Simulation summary

Within optB86b-vdW, YScIn2N4 (space group Pmm2) is found to have a calculated band gap of 1.37 eV. Within DFT-HSE06, Cs2S3 (space group Cmc21) is found to have a calculated E<sub>g</sub> (direct) of 2.439 eV. Ba2AgSb (space group Fm-3m) (-1% biaxial strain in the (110) plane) was studied in PBE+D3(BJ) (remark: without LO-TO splitting), where its highest-frequency Γ mode without LO–TO splitting equals 102 cm-1. ordered Ga<sub>0.5</sub>Al<sub>0.5</sub>Bi (space group P3m1, #156) (+3% (0001) biaxial strain, out-of-plane dimension fixed) was studied in PBEsol+D3(BJ), where its calculated band gap equals 0.00 eV. Within PET-OMat-S (machine-learned potential), WCrO6 (space group P4mm) (remark: doubtful: it relaxed to a cell whose proportions differ from the given one's by over 8%; without LO-TO splitting) is found to have a highest-frequency Γ mode without LO–TO splitting of 982 cm-1. Within DFT-PBEsol, TaW<sub>3</sub>Ge<sub>2</sub>Si<sub>6</sub> (space group Cm, #8) is found to have a formation energy per atom of -0.35 eV per atom. Within DFT-PBE, YReOs<sub>2</sub>Si<sub>2</sub> (space group Cmmm, #65) (under 3 GPa pressure) is found to have a volume per atom of 16.3 A^3/atom. otavite (CdCO3) (space group R-3c) (-3.6% biaxial strain in the (10-10) plane, other dimensions held) was studied in DFT-PBE, where its mean distance to the closest neighbouring atom equals 1.486 angstrom, its minimum first-shell coordination distance d<sub>min</sub> of C equals 1.292 angstrom and its largest C–ligand distance in the first coordination shell equals 1.293 angstrom. wurtzite ZnS (biaxially strained by +1.2% in the (0001) plane) was studied in DFT-PBE, where its unit-cell parameter a equals 3.893 angstrom, its c-axis lattice parameter equals 6.265 angstrom, its volumetric mass density equals 3.937 g/cm3, its mean distance to the closest neighbouring atom equals 2.366 angstrom, its minimum first-shell coordination distance d<sub>min</sub> of Zn equals 2.366 angstrom and its largest Zn–ligand distance in the first coordination shell equals 2.374 angstrom. Experiment gives unstrained ZnS (wurtzite 2H, P63mc) a density of 4.09 g/cm³ (X-ray density). Experiment gives unstrained ZnS (wurtzite, P63mc) a = 3.81, c = 6.26 Å. Within DFT-r2SCAN, Ru<sub>3</sub>Co (space group P-6m2, #187) is found to have a density of electronic states g(E) within roughly 0.2 eV on either side of the Fermi level of 0.836 states/eV per atom, a Fermi-surface average of v<sub>F</sub> of 4.949 10⁵ m/s, a spin polarization around the Fermi energy of -18.46 % and a largest atomic spin magnetic moment of 1.770 μB. HfNF (space group F-43m, #216) was studied in DFT-PBEsol (remark: without LO-TO splitting), where its highest-frequency Γ mode without LO–TO splitting equals 544 cm-1. Within CHGNet 0.3.0 (machine-learned potential), ZnAl<sub>2</sub>O<sub>4</sub> spinel (space group Fd-3m, #227) is found to have a polycrystalline longitudinal sound velocity of 7.855 km s⁻¹, a polycrystalline shear wave velocity of 3.925 km s⁻¹ and an elastic-constant Debye temperature T<sub>D</sub> of 613.4 K. Al<sub>4</sub>C<sub>2</sub>Ge (space group R3m, #160) was studied in optB86b-vdW, where its density of electronic states g(E) within roughly 0.2 eV on either side of the Fermi level equals 0.271 states/eV per atom. Within DFT-PBEsol, TaVSe<sub>5</sub> (space group I4mm, #107) is found to have a volume per atom of 36.2 A^3/atom. Within DFT-PBEsol, a nanosheet of GeBrI is found to have an average two-dimensional elastic modulus E<sub>2D</sub> of 24.96 N/m. Within DFT-PBE, PtNi<sub>2</sub> (space group Immm, #71) is found to have a density of electronic states g(E) within roughly 0.2 eV on either side of the Fermi level of 1.514 states/eV per atom, a Fermi-surface average of v<sub>F</sub> of 2.675 10⁵ m/s, a spin polarization around the Fermi energy of -73.85 % and a largest atomic spin magnetic moment of 0.759 μB. A nanosheet of Al<sub>2</sub>S<sub>2</sub>Se was studied in DFT-PBE, where its CBM depth below vacuum equals 3.47 eV. NaGaSi2O6 (space group C2/c) (+2.25% uniaxial strain along [010]) was studied in DFT-PBE, where its E(ε) − E(0) equals 2.328 meV/atom and its longitudinal stress in uniaxial tension (+) or compression (−) equals 3.243 GPa. Cu was studied in DFT-PBE, where its volume per atom equals 12.0 A^3/atom. When it is measured, the volume is 11.81 Å³/atom (diffraction). Within LAK, TaAlW<sub>5</sub>Mo (space group R3m, #160) is found to have a density of electronic states g(E) within roughly 0.2 eV on either side of the Fermi level of 0.593 states/eV per atom. BaAl<sub>2</sub>ZrO<sub>6</sub> (space group R32, #155) was studied in DFT (LDA) (remark: doubtful: it includes the strain energy of another functional's geometry), where its formation energy per atom equals -3.35 eV per atom. InGa3O6 (space group Cm) (+1.5% biaxial strain in the (001) plane) was studied in HSE06@PBE, where its calculated band gap equals 3.09 eV. When In0.5Ga1.5O3 (alloy, monoclinic beta-Ga2O3 type (dominant), C2/m) is measured, the band gap is 4.55 eV (film). Within DFT-PBEsol, Pb2SbVO6 (space group Amm2) is found to have a volume per atom of 12.9 A^3/atom. Within PW91, D022 VPd<sub>3</sub> (space group I4/mmm, #139) is found to have a calculated band gap of 0.00 eV.